DFT results

PBE+D3(BJ) predicts that WMoSe2Te2 in P21/m (+0.8% biaxial strain in the (001) plane) has a mean density of states in a window of roughly ±0.4 eV centred on EF of 0.314 states/eV per atom, a total energy per atom referenced to zero strain of 1.451 meV per atom and a mean biaxial stress (tension positive) of 1.291 GPa.
PET-OMat-S (machine-learned potential) gives Ir4CoAl3 in No. 156 a lowest optical-branch frequency at the BZ center (negative for an imaginary mode) of 42.21 cm^-1.
PET-OMat-S (machine-learned potential) gives Ni3Sn2Bi2 in No. 12 (-1% biaxial strain in the (010) plane) a total energy per atom referenced to zero strain of 1.306 meV per atom and a mean biaxial stress (tension positive) of -1.075 GPa.
CHGNet 0.3.0+D3(BJ) (machine-learned potential) predicts that 4H-tin(IV) sulfide in No. 186 (-0.8% biaxial strain in the (0001) plane) has a volume per atom of 22.3 Å3/atom.
DFT-LDA predicts that SnGe in No. 12 (remark: doubtful) has a mean Fermi velocity ⟨vF⟩ of 8.909 10⁵ m/s.
GGA-PBE predicts that HfZrTi2O8 in No. 82 (+2.4% biaxial strain in the (001) plane) has a unit-cell edge length a of 5.107 Å, a lattice parameter c of 10.34 Å, a theoretical density of 6.077 g/cm³, an average distance from each atom to its closest neighbor of 1.931 Å, a shortest O–X distance (X in the first shell) of 1.875 Å and a first-shell O bond distance (max.) of 1.876 Å.
PBE+SOC gives Zr10CrSb5 in No. 97 a mean density of states in a window of roughly ±0.4 eV centred on EF of 0.836 states/eV per atom.
r²SCAN gives C14 ZrOs2 a unit-cell edge length a of 5.199 Å, a lattice parameter c of 8.582 Å, a theoretical density of 15.59 g/cm³, an average distance from each atom to its closest neighbor of 2.708 Å, a shortest Zr–X distance (X in the first shell) of 3.037 Å and a first-shell Zr bond distance (max.) of 3.215 Å. Measurements on it find a = 5.189, c = 8.526 Å (MgZn2 type (C14)).
rigid-ion Morse (force field) gives Mg3ZnO4 in R-3m (-0.5% uniaxial strain along [11-20]) a volume per atom of 9.4 Å3/atom.
r²SCAN predicts that Co4HfZrSi4 in No. 65 (remark: doubtful: it includes the strain energy of another functional's geometry) has an enthalpy of formation of -0.74 eV per atom.
DFT-LDA predicts that a nanosheet of SnBiSbS4 (remark: doubtful) has a conduction band minimum below the vacuum level of 5.53 eV.
GGA-PBEsol predicts that ZnSiCS in No. 156 has an enthalpy of formation of -0.19 eV per atom.
PET-MAD-S 1.6 (machine-learned potential) gives simple cubic bismuth a volume per atom of 34.5 Å3/atom. When Bi (R-3m) is measured, the volume is 35.39 Å³/atom (diffraction).
GGA-PBE predicts that magnesia (MgO) in No. 225 (+3% uniaxial strain along [111]) has a hole conductivity effective mass (directional harmonic mean) of 0.843 m₀, a total energy per atom referenced to zero strain of 8.427 meV per atom and a stress along the uniaxial loading direction (positive for tension) of 9.597 GPa.
PET-OMAD-S (machine-learned potential) predicts that CuGaCd in Pmmm has a Voigt–Reuss–Hill shear modulus of 29.92 GPa, an E_VRH of 79.59 GPa, a ν_VRH of 0.330, an isotropic aggregate VP of 3.901 km/s, a shear sound speed (polycrystalline) of 1.966 km/s and an elastic Debye temperature θD of 252.5 K.
MACE-MPA-0 (machine-learned potential) predicts that Cd2SiMoO7 in No. 8 (-3% uniaxial strain along [010], other dimensions held) has a total energy per atom referenced to zero strain of 4.208 meV per atom and a stress along the uniaxial loading direction (positive for tension) of -3.156 GPa.